Formula  Space group  Case  Method  Volume [Å³ per atom]  experiment
wurtzite ZnTe  -  -2.4% equibiaxial strain in (10-10)  Stillinger-Weber (force field)  27.7  unstrained ZnTe (P63mc): volume 27.59 Å³/atom (diffraction)
Al2Cs2P2S  C2/m  -  PBEsol+D3(BJ)  25.9  -
SnCdAgCuS4  I-4  -  HSE12  23.0  -
Pd-Al compound Pd3Al  I4/mmm  -  DFT (r2SCAN)  14.6  -
Zn2SiO4-III  Pnma  -  r2SCAN+D4  12.2  Zn2SiO4 (R-3): volume 12.46 Å³/atom (diffraction)
LaAuSe2  Pnnm  -  PET-OMat-S (machine-learned potential)  29.1  -
zirconium titanium vanadium silicide ZrTiV2Si2  P4mm  -  revTPSS  15.2  -
InGaN2  R3m  -  DFT (r2SCAN)  13.5  -
Ni2CuSn  I4/mmm  -  rev-vdW-DF2  13.2  Ni2CuSn (Fm-3m): volume 13.05 Å³/atom (diffraction)
MgAgSb  F-43m  -  DFT (LDA)  21.8  MgAgSb (I-4c2): volume 22.27 Å³/atom (diffraction)
AlGa2BSb4  P3m1  +1% equibiaxial strain in (0001)  OFR2  26.3  -
zirconium aluminum carbide Zr3AlC  Pm-3m  -  MS2  18.3  -
BaScGeF  P4/nmm  -  BEEF-vdW  26.0  -
gold gallium selenide AuGaSe2  I-42d  -  DFT (r2SCAN)  24.5  -
wurtzite BP  P63mc  uniaxially strained by +1.6% along [0001]  PET-OMAD-S+D3(BJ) (machine-learned potential)  11.5  unstrained BP (F-43m): volume 11.68 Å³/atom (diffraction)
cesium lanthanum bismuth telluride Cs2LaBiTe4  P2/m  -  PET-OMat-S (machine-learned potential)  43.3  -
magnesium neodymium platinum germanide MgNdPtGe2  I-4m2  -  DFT-PBEsol  19.0  -
ZnIn2S2Se2  P1  -  SCAN+rVV10  25.1  -
Ge5C3  I-42m  -  GFN1-xTB (tight binding)  15.1  -
scandium gallium nitride Sc2GaN3  I4/mmm  -1% equibiaxial strain in (001)  DFT-PBEsol  10.5  -
AcMgGeBr  R-3m  at p = 1 GPa  rVV10  30.2  -
TaMnIrAl  F-43m  -  r2SCAN50  13.8  -
Cu2SiSe3  Cmc21  -  DFT-PBEsol  20.3  -
Al5PBi2Sb2  R3m  -  MACE-MPA-0 (machine-learned potential)  29.0  -